Calculations on Zn6MoWN8 [Pm] (+1.5% biaxial strain parallel to (010)) with r²SCAN yield a volume per atom of 12.4 Å^3/atom.
With GGA-PBE, we obtain for YCd2 [P6/mmm] (+1.5% biaxial strain parallel to (11-20)) a volume per atom of 25.1 Å^3/atom. In the lab, unstrained YCd2 (P-3m1) shows a volume of 24.09 Å³/atom (diffraction).
With optB88-vdW, we obtain for Pb6HgZnTe8 [P2/m] a calculated energy gap of 0.36 eV.
Calculations on FeB-type TiSi [Pnma] (uniaxial strain ε = -3% along [100]) with MACE-MPA-0 (machine-learned potential) yield a strain-induced change in total energy of 5.822 meV per atom and a uniaxial stress (+ tensile, − compressive) of -4.239 GPa.
With PET-OMAD-S (machine-learned potential), we obtain for TiTaMo2 [P4/mmm] a GH of 32.36 GPa, an E_VRH of 91.68 GPa, an elastic stiffness coefficient c11 of 258.2 GPa, an elastic stiffness coefficient c12 of 146.0 GPa, an elastic stiffness coefficient c13 of 146.5 GPa and an elastic stiffness coefficient c33 of 256.0 GPa.
With PBE+D3(BJ), we obtain for CdZnO2 [R3m] (+1% biaxial strain parallel to (0001)) a volume per atom of 14.3 Å^3/atom.
With GGA-PBEsol, we obtain for BaSrZr2O6 [Pmm2] (uniaxial [100] strain of -3%, laterally clamped) a calculated smallest direct gap of 3.545 eV.
With GGA-PBE, we obtain for Pb3SiC2 [P3m1] (at 3 GPa) a DOS near EF (about ±0.2 eV) of 0.343 states/eV per atom.
With GGA-PBEsol, we obtain for beta-MoSi2 an a of 4.576 Å, a unit-cell edge length c of 6.570 Å, a density of 6.359 g/cm3, a mean nearest-neighbour (NN) spacing of 2.553 Å, a minimum distance from Mo to its nearest neighbors of 2.563 Å and a longest Mo bond length in the first coordination shell of 2.662 Å. In the lab, it shows a = 4.613 Å (C40) and a density of 6.32 g/cm³ (β, CrSi2 type).
Calculations on SnSeTe [P3m1] with rev-vdW-DF2 yield a volume per atom of 27.9 Å^3/atom.
Calculations on GaAl3Sb4 [Amm2] with GGA-PBEsol yield a ΔHf of -0.11 eV/atom.
With r²SCAN, we obtain for Si2GeSn [Pmm2] (+3% biaxial strain in the (001) plane, other dimensions held) a strain-induced change in total energy of 21.67 meV per atom and an average of the two in-plane principal stresses (tension taken as positive) of 4.480 GPa.
With GGA-PBEsol, we obtain for Cu4In3GaO8 [P-3m1] (+0.75% biaxial strain in the (0001) plane) a lattice strain Δd/d0 of the (0001) planes of -0.447 %.
With GGA-PBE, we obtain for CoVO4 [Cmmm] (+2% biaxial strain parallel to (100)) (remark: doubtful) a strain-induced change in total energy of 11.76 meV per atom.
With PBEsol+D3, we obtain for In3GaSe3S [P3m1] a calculated smallest direct gap of 0.330 eV.
With GGA-PBEsol, we obtain for CoAgGa [P3m1] (ferromagnetic order) a DOS near EF (about ±0.4 eV) of 0.818 states/eV per atom, a spin polarisation near the Fermi level of -48.71 % and a largest on-site spin moment of 1.170 Bohr magnetons.
Calculations on Cs2TlNiF6 [Fm-3m] (at a pressure of 10 GPa) with PET-OMat-S (machine-learned potential) yield a volume per atom of 15.9 Å^3/atom.
With SCAN, we obtain for CoNiGeSi [Pmm2] a volume per atom of 11.7 Å^3/atom.
Calculations on RhNi2Cu2Al5 [Cm] (shear strain of +1.5% between the [001] and [010] directions) with GGA-PBEsol yield a DOS near EF (about ±0.2 eV) of 0.360 states/eV per atom, a strain-induced change in total energy of 0.646 meV per atom and a shearing stress (τ) of 1.011 GPa.
Calculations on HfZrO4 [Pban] (+1% biaxial strain parallel to (100)) with GGA-PBE yield a strain-induced change in total energy of 2.394 meV per atom and an average of the two in-plane principal stresses (tension taken as positive) of 3.517 GPa.
Calculations on MgHgO2 [Amm2] with MACE-MPA-0 (machine-learned potential) yield a volume per atom of 13.4 Å^3/atom.
With PBE+D3(BJ), we obtain for ScSbSeTe2 [P21/m] a density of 5.816 g/cm3, a mean nearest-neighbour (NN) spacing of 2.769 Å, an a of 7.298 Å, a b lattice parameter of 4.021 Å, a unit-cell edge length c of 10.11 Å and a β angle of the conventional unit cell of 105.3 deg.
With EAM (force field), we obtain for Co4Cu3Al7 [P3m1] (uniaxial strain ε = -1.6% along [11-20]) (remark: doubtful: it relaxed to a cell whose proportions differ from the given one's by over 8%) a volume per atom of 13.8 Å^3/atom.
Calculations on PtPdGeSi [Pmc21] with GGA-PBEsol yield a ΔHf of -0.57 eV/atom.